Compound & Space group & System & Method & Remark & Result & measured \\
\hline
Mg3 N8 Si3 Y2 & Pm & substitutional antimony impurity at the silicon site (site 2 of 2), on 1 of 6 sublattice sites & r²SCAN+rVV10 & - & calculated max. energy gap near EF 1.298 eV; calculated HOMO-LUMO gap 0.000 eV & - \\
W2STe3 & Pmn21 & - & rVV10 & - & calculated max. energy gap near EF 0.619 eV; calculated HOMO-LUMO gap 0.619 eV & - \\
PbSb2O6-type MnSb2O6 & - & substitutional bismuth impurity at the antimony site, dopant: Bi, 8.33% & GAM & - & calculated max. energy gap near EF 0.884 eV; calculated HOMO-LUMO gap 0.884 eV & MnSb2O6 (P321): band gap = 1.78 eV (nanostructure, photoacoustic spectroscopy) \\
Li3IrO4 & P-1 & neutral O vacancy (next to 2 Ir and 4 Li), 32-atom cell & GW (G₀W₀@r²SCAN) & doubtful & calculated max. energy gap near EF 1.639 eV & - \\
Mn3 O6 W1 & R-3 & neutral tungsten vacancy (site 2 of 2), periodic cell with 40 atoms & HSE06 & not the ground state & calculated max. energy gap near EF 1.185 eV; calculated HOMO-LUMO gap 1.185 eV; M_tot per cell 54 μB; largest local spin magnetic moment μ_spin 4.269 μB & - \\
Cl2 H8 N4 Zn1 & C2/m & substitutional bromine impurity at the chlorine site, on 1 of 6 sublattice sites & RS-DDH & - & calculated max. energy gap near EF 7.600 eV; calculated HOMO-LUMO gap 7.600 eV & - \\
S2 Sn1 & I-42d & substitutional antimony impurity at the tin site, on 1 of 10 sublattice sites & GW (G₀W₀@r²SCAN) & - & calculated max. energy gap near EF 1.391 eV; calculated HOMO-LUMO gap 1.234 eV & S2 Sn1 (P-3m1): band gap = 2.1 eV (n-type) \\
Pb2CdSSe2 & I4mm & neutral S vacancy, 30-atom cell & HSE06 & - & calculated max. energy gap near EF 0.920 eV; calculated HOMO-LUMO gap 0.920 eV & - \\
wurtz-stannite Cu2CdSiS4 & - & substitutional vanadium impurity at the cadmium site, on 1 of 4 sublattice sites & HSE06 & - & calculated max. energy gap near EF 2.079 eV; calculated HOMO-LUMO gap 2.079 eV; M_tot per cell 3 μB; largest local spin magnetic moment μ_spin 2.554 μB & undoped Cu2CdSiS4 (wurtz-stannite, Pmn21): band gap = 2.45 eV (300 K, indirect) \\
Ca2HgBr6 & C2/m & - & SOGGA & - & calculated max. energy gap near EF 1.921 eV; calculated HOMO-LUMO gap 1.921 eV & - \\
Ag1 Sc1 Te2 & P-421m & neutral silver vacancy, periodic cell with 32 atoms & HSE06 & doubtful: the k-mesh, or the interpolation on it, may be too coarse & calculated max. energy gap near EF 0.968 eV & - \\
Al5 As4 In2 P3 & P1 & - & HSE06 & - & calculated max. energy gap near EF 1.922 eV; calculated HOMO-LUMO gap 1.922 eV & - \\
CaGe2O5 & Pbam & Au substituting for Ca, 1 in 4 & r²SCAN+D3(BJ) & - & calculated max. energy gap near EF 0.966 eV; calculated HOMO-LUMO gap 0.966 eV & - \\
O6 Sr1 Ta2 & P4/mmm & neutral strontium interstitial, periodic cell with 36 atoms & PBEsol & - & calculated max. energy gap near EF 2.465 eV; calculated HOMO-LUMO gap 0.000 eV & undoped O6 Sr1 Ta2 (orthorhombic, Pnma): band gap = 4.4 eV \\
Cd1 Te7 Zn6 & R3m & neutral tellurium vacancy (site 5 of 7), periodic cell with 42 atoms & HSE06 & - & calculated max. energy gap near EF 1.837 eV; calculated HOMO-LUMO gap 1.837 eV & - \\
SrAlSiN3 & P21 & - & HSE06 & - & calculated max. energy gap near EF 4.613 eV; calculated HOMO-LUMO gap 4.613 eV & - \\
MoO3-II & - & substitutional cadmium impurity at the molybdenum site, on 1 of 8 sublattice sites & RS-DDH & doubtful & calculated max. energy gap near EF 2.240 eV & undoped MoO3 (α, orthorhombic): band gap = 3.0 eV (bulk, approximate value) \\
Hf1 S7 Se1 Sn3 & R3m & neutral sulfur vacancy (site 2 of 3), periodic cell with 24 atoms & HISS+SOC & - & calculated max. energy gap near EF 1.230 eV; calculated HOMO-LUMO gap 1.230 eV & - \\
H3 Na2 Rb1 & Immm & - & HSE06 & - & calculated max. energy gap near EF 4.074 eV; calculated HOMO-LUMO gap 4.074 eV & - \\
rock salt ZnO & Fm-3m & substitutional calcium impurity at the zinc site, dopant: Ca, 3.7% & PBEsol & - & calculated max. energy gap near EF 0.973 eV; calculated HOMO-LUMO gap 0.973 eV & undoped ZnO (wurtzite, P63mc): band gap = 3.37 eV \\
Bi2 Cd1 K4 & R-3m & - & MS-B86bl & - & calculated max. energy gap near EF 0.661 eV; calculated HOMO-LUMO gap 0.661 eV & - \\
As2 S1 Se2 & P-1 & - & rev-vdW-DF2 & - & calculated max. energy gap near EF 0.364 eV; calculated HOMO-LUMO gap 0.364 eV & As2 S1 Se2 (amorphous): optical gap = 1.62 eV (298 K, photon energy where absorption coefficient is about 8 cm-1, optical transmission) \\
tetragonal scheelite BiVO4 & I41/a & Nb substituting for V, 1 in 4 & sX-LDA & - & calculated max. energy gap near EF 3.240 eV; calculated HOMO-LUMO gap 3.240 eV & - \\
Al2 Se4 Te1 & I4/m & substitutional phosphorus impurity at the selenium site, on 1 of 16 sublattice sites & M08-HX & doubtful & calculated max. energy gap near EF 2.674 eV & - \\